{"formula": "niobia (Nb2O5)", "sg": "Pmmn, no. 59", "xc": "PET-OMat-S (machine-learned potential)", "volume [Å³/atom]": 14.7, "measured": "Nb2O5 (C2/c): volume 11.91 Å³/atom (diffraction)"}